Computed values

AgCoF6 (space group P-1); r2SCAN+U; ΔHf -1.64 eV atom⁻¹
CsFeO5U (space group P-3m1); DFT-PBEsol; ΔHf -2.32 eV atom⁻¹
AgCl6Nb (space group R3); vdW-DF-cx; net magnetization 0.00 μ_B/atom
Bi3Na3O8 (space group C2/m); DFT-r2SCAN; mean atomic volume 16.0 A^3/atom
LuPdIn (space group P-62m); DFT-r2SCAN; calculated density 10.58 g/cm^3; formation energy with respect to competing phases -39 meV per atom; atomization energy per atom 4.47 eV atom⁻¹; DOS(EF) 0.70 per eV per atom
norsethite BaC2MgO6 (space group R-3c); DFT-HSE06; calculated min. direct gap 6.28 eV
Be5CN2 (space group P6_3mc); DFT-r2SCAN; net magnetization 0.00 μ_B/atom
Mn7SiO12 (space group P42/nmc); r2SCAN+U; ΔHf -2.20 eV atom⁻¹; vs observed: Mn7SiO12 (braunite, I41/acd): formation enthalpy = -4260 kJ/mol (298.15 K)
RuP4 (space group P21/c); DFT-r2SCAN; mean atomic volume 15.7 A^3/atom; vs observed: RuP4 (P-1): volume = 15.44 Å³/atom (diffraction)
Rb3Se4V (space group I-43m); r2SCAN+rVV10; calculated bandgap 1.45 eV
Bi3BrO4 (space group P4/mmm); r2SCAN+rVV10; G 39 GPa; Young's modulus of elasticity 99 GPa
AgAlS4Si (space group Pc); DFT-PBE; calculated density 3.07 g/cm^3; formation energy with respect to competing phases 33 meV per atom; atomization energy per atom 3.95 eV atom⁻¹
As2Mn2Y (space group P-3m1), transition: Néel; PBE linear response, Monte Carlo; Néel temperature from linear-response theory 429 K
CsSnAs (space group C2/m); the RPA on formation and cohesion (on PBEsol's orbitals); atomisation energy per atom within the random phase approximation (RPA) 2.66 eV atom⁻¹
Mn5Si3-type Si3Ta5; DFT-PBE; ΔHf -0.51 eV atom⁻¹; vs observed: Si3Ta5 (I4/mcm): formation enthalpy = -0.5431 eV/atom (powder, Knudsen effusion or EMF measurements)
OsReBr6 (space group P-31m); DFT-r2SCAN; net magnetization 0.00 μ_B/atom
H6Mn3Re (space group R-3m); r2SCAN+rVV10; maximum magnetic moment on an individual atom 3.76 Bohr magnetons; Js 0.00 T; E(lowest non-FM order) − E(FM) -356.4 meV per magnetic atom
Cs2F5Tl (space group P4/mmm); G₀W₀@r2SCAN (with r2SCAN's spin-orbit coupling added); calculated direct bandgap Eg,dir (G0W0 with SOC) 6.82 eV; calculated difference between the direct and fundamental band gaps (G0W0+SOC) 0.01 eV
Na2NiO2 (space group Immm), spin-paired calculation; DFT-r2SCAN; mean atomic volume 12.1 A^3/atom; vs observed: Na2NiO2 (Cmc21): volume = 11.84 Å³/atom (diffraction)
GeRh (space group P6_3/mmc); DFT-r2SCAN; ΔHf -0.48 eV atom⁻¹; vs observed: GeRh (Pnma): formation enthalpy = -113.8 kJ/mol (direct synthesis calorimetry)
γ-GaSe (space group R3m); rev-vdW-DF2; mean atomic volume 25.0 A^3/atom; vs observed: GaSe (P63/mmc): volume = 24.24 Å³/atom (diffraction)
PCl3 (space group P21); r2SCAN+D4; ΔHf -0.86 eV atom⁻¹
ThSn (space group Cmcm), no spin; DFT-r2SCAN; ΔHf -0.63 eV atom⁻¹
AuNi (space group P4/mmm); DFT-PBEsol; ΔHf 0.10 eV atom⁻¹
AgAuBr4 (space group P2/c); rev-vdW-DF2; calculated bandgap 0.09 eV
3R-NbS2 (space group R3m); optB86b-vdW; calculated bandgap 0.00 eV; vs observed: NbS2 (P63/mmc): band gap = 0 eV (a metal, no gap)
β-P2W; DFT-r2SCAN; bulk modulus 198 GPa; vs observed: bulk modulus = 234 GPa (equation-of-state fit to compression data)
KGd5S6 (space group C2/m); DFT-r2SCAN; G 49 GPa; Young's modulus of elasticity 122 GPa
AuCu3O12Y4 (space group Pm); DFT-r2SCAN; calculated bandgap 1.25 eV
MnMo2O6 (space group P42/mnm); r2SCAN+U; maximum magnetic moment on an individual atom 4.01 Bohr magnetons; Js 0.79 T; modulus of the electron spin polarization P(EF) 100 %; E(lowest non-FM order) − E(FM) 16 meV per magnetic atom
CNbTi8 (space group R-3m); DFT-r2SCAN; calculated density 4.96 g/cm^3; formation energy with respect to competing phases 71 meV per atom; atomization energy per atom 5.31 eV atom⁻¹; DOS(EF) 1.00 per eV per atom
CLi2O3 (space group Cm); DFT-HSE06; calculated min. direct gap 7.27 eV; calculated density 2.17 g/cm^3; vs observed: CLi2O3 (C2/c): optical gap = 7.5 eV (roughly, between 7.1 and 7.6 eV by the onset's assumed shape, at 295 K, by reflection electron energy loss spectroscopy); CLi2O3 (monoclinic, C2/c): density = 2.11 g/cm³ (298 K)